Simulation summary

1. Ba2LaO6Pd [#225]: HSEsol DOS within ~0.2 eV of E_F 0.839 states/eV per atom
2. potassium aurate [#63], under biaxial strain of +0.75% in the (001) plane: DFT (r2SCAN) static dielectric constant κ 6.0
3. Ta2Nb [I4/mmm]: PET-OMAD-S (machine-learned potential) formation energy from the elements 0.00 eV atom⁻¹
4. PtInSn [F-43m]: DFT (r2SCAN) (remark: doubtful) DOS within ~0.4 eV of E_F 0.342 states/eV per atom, mixing enthalpy with respect to Fm-3m PtSn2 and Fm-3m PtIn2 -33.86 meV/atom
5. Ni3Sn [#194], under biaxial strain of +1.6% in the (0001) plane: DFT (r2SCAN) average volume per atom 12.8 Å^3/atom; vs lab value: unstrained Ni3Sn (P63/mmc): volume 12.89 Å³/atom (diffraction)
6. Ag3BaZn [#107]: DFT (r2SCAN) (remark: without LO-TO splitting) top zone-centre optical mode 155 cm⁻¹
7. Hf3Sn [#223]: r²SCAN+D3(BJ)+SOC DOS within ~0.4 eV of E_F 1.043 states/eV per atom
8. GeSc3Te2 [#164], in the unit cell of Y3GeTe2: DFT (LDA) DOS within ~0.2 eV of E_F 0.630 states/eV per atom
9. Mn2CoNi [I-4m2]: hybrid DFT (HSE06) DOS within ~0.4 eV of E_F 0.359 states/eV per atom, spin polarisation in the vicinity of the Fermi level -31.24 %, maximum atom-resolved spin moment 4.184 Bohr magnetons
10. Al4O2Se3 [#12]: DFT-PBEsol DOS within ~0.2 eV of E_F 0.208 states/eV per atom, arithmetic mean of the Voigt and Reuss shear moduli 35.02 GPa, Hill Young's modulus E_H 91.39 GPa, VRH Poisson's ratio 0.305, longitudinal sound velocity v_l (polycrystalline) 5.370 km s⁻¹, isotropic aggregate V_S 2.844 km s⁻¹
11. Sc2Se2Te [#71]: DFT (LDA) bulk modulus K 51 GPa
12. AlOSc3 [#221]: DFT-PBEsol DOS within ~0.2 eV of E_F 0.635 states/eV per atom, arithmetic mean of the Voigt and Reuss shear moduli 71.28 GPa, Hill Young's modulus E_H 176.0 GPa, elastic modulus C11 201.5 GPa, elastic modulus C12 64.80 GPa, elastic modulus C44 73.31 GPa